DFT results

1. antiperovskite CCo3Mg [Pm-3m], Cu replacing Mg (Cu_Mg), 25% Cu doping: AM05 density of states within about 0.4 eV of the Fermi level 1.094 states/eV per atom, spin polarisation near the Fermi level -34.83 %, net spin moment of the cell 5.049 μB, largest spin moment on one atom 0.450 μB
2. CuInSn2 [P4/mmm], neutral In vacancy (V_In), supercell of 32 atoms: r2SCAN meta-GGA mean outward shift of the defect site's first shell of neighbours -0.084 Å, largest shift of a host atom 0.215 Å
3. Se4SnY5(1 0 0) surface [I4/m], 13.7 Å thick film: HISS computed band gap 0.00 eV
4. TiMo2Se6 [P3m1], Te substituting for Se (site 6 of 6), 1 in 24: mBEEF density of states within about 0.4 eV of the Fermi level 0.201 states/eV per atom
5. Cs2PoI6 [Fm-3m], Hf substituting for Po, 1 in 4: DD-r2SCANH computed widest gap near the Fermi level 2.912 eV, computed gap between filled and empty levels 2.912 eV
6. AlGeN2Ti4(11-20) surface [P-6m2], 6.0 Å thick film: DFT (PBEsol) density of states within about 0.2 eV of the Fermi level 0.604 states/eV per atom
7. ordered Hf0.5Zr0.5O2 [I41md], neutral Hf vacancy (V_Hf), supercell of 48 atoms: r2SCAN+D3(BJ)-ATM computed widest gap near the Fermi level 3.109 eV, computed gap between filled and empty levels 0.919 eV
8. CdPSbSn [P1], Bi replacing Sn (Bi_Sn), on 1 of 10 sublattice sites: r2SCAN+SOC (remark: doubtful: it includes the strain energy of another functional's geometry) substitution energy 1.20 eV
9. Nb3Rh [Pm-3n]: MACE-MPA-0 (machine-learned potential) volume 17.3 Å³ per atom [observed: volume 16.73 Å³/atom (diffraction)]
10. CuMo7N8 [P3m1], well-separated dopants: HSE06 hybrid DFT (remark: doubtful: it includes the strain energy of another functional's geometry) interaction energy of the pair (negative for attraction) 0.118 eV
11. HfS3 [P21/m], Ce substituting for Hf, 1 in 12: OFR2 (remark: doubtful: it includes the strain energy of another functional's geometry) substitution energy -0.31 eV
12. SeSnTeZn [P63mc], nanosheet, 2 ML: sX-LDA computed smallest direct gap 1.389 eV
13. CoMoP [Pnma]: DFT (PBEsol) density of states within about 0.4 eV of the Fermi level 0.693 states/eV per atom
14. ordered Cd0.5Zn0.5Se0.875Te0.125 [Pm], In replacing Zn (In_Zn) (site 4 of 4), on 1 of 8 sublattice sites: DFT (PBEsol) (remark: doubtful) net spin moment of the cell 0.428 μB, largest spin moment on one atom 0.074 μB
15. H2S2SeTh2, Ce replacing Th (Ce_Th) in a sheet, 12.5% Ce doping: r2SCAN meta-GGA (remark: doubtful) electron affinity 6.13 eV
16. Zr4CoP [P4/mcc], Rh substituting for Co, 1 in 4: DFT (PBEsol) substitution energy -0.84 eV
17. Hf5In2(1 0 0) surface [C2/m], 12.6 Å thick film: HSE06 hybrid DFT computed band gap 0.00 eV
18. AlCuPt2 [Pmmm]: r2SCAN meta-GGA lattice constant a 2.839 Å, lattice constant b 3.433 Å, lattice constant c 5.642 Å, density 14.51 g/cm³, mean distance to the nearest neighbour 2.635 Å, mean distance from Pt to its 12 nearest neighbours 2.701 Å
19. GdNiSb [F-43m], Cu replacing Ni (Cu_Ni), on 1 of 8 sublattice sites: DFT (PBEsol) lattice constant a 6.321 Å, mean distance from the doped site to its 8 nearest neighbours 2.772 Å, change in volume per atom 0.551 %
20. WNb6 [C2/m]: TM computed band gap 0.00 eV
21. CuO2Br, (11-20) film, about 9 Å thick (on the ordered crystal's own axes), with Co for the outermost Cu: DFT (PBEsol) net moment 0.24 μB per atom
22. HfZr2TiS8 [P-3m1]: HSE06+D3(BJ) computed widest gap near the Fermi level 1.237 eV, computed gap between filled and empty levels 1.237 eV
23. K2NiF4-type Ca2SiO4 [I4/mmm], Mn substituting for Si, 1 in 5: r2SCAN meta-GGA net spin moment of the cell 3 μB, largest spin moment on one atom 2.499 μB
24. TaNb3Al12 [P2/m], neutral Ta-on-Al antisite (site 3 of 6), 32-atom cell, from the pure elements: r2SCAN meta-GGA defect formation energy 1.88 eV